Calculated properties

According to DD-r2SCANH with spin-orbit coupling, Rh$_4$GaLiO$_8$ (space group F-43m, no. 216) has a computed band gap of 2.74 eV.
According to r2SCAN with the coupling to phonons, Sc$_4$TbS$_5$ (space group R-3m, no. 166) has a r2SCAN Sommerfeld coefficient of 21.54 mJ/(mol K²).
According to HSE06 with spin-orbit coupling, Bi$_3$NaO$_4$I$_2$ (space group Amm2, no. 38) has a difference between the minimum direct gap and the fundamental gap (HSE06+SOC) of 0.23 eV and a valley splitting Δ$_v$ of the valence band edge at the HSE06 level of 8 meV.
At the r2SCAN+rVV10, from the optical spectrum level, NaTe$_3$ (space group P4/nmm, no. 129) shows an intraband plasma frequency of 5.69 eV.
At the r2SCAN level, V$_2$ZrO$_6$F$_2$ (space group P-3m1, no. 164) shows a volumetric mass density of 3.05 g cm⁻³, an energy above the convex hull of competing phases of 32 meV/atom and a cohesive energy of 6.07 eV per atom.
Experimentally, BiI3 (R-3) has a volume of 42.23 Å³/atom (diffraction). At the r2SCAN+D4 level, BiI$_3$ (space group C2/m, no. 12) shows an atomic volume of 44.1 A^3/atom.
At the r2SCAN+rVV10 level, Au$_3$CsTe$_2$ (space group P-3m1, no. 164) shows a computed E$_P$ at the smallest direct gap of 1.10 eV.
At the rev-vdW-DF2 level, Y$_4$O$_5$S (space group P-3m1, no. 164) shows an atomic volume of 14.8 A^3/atom.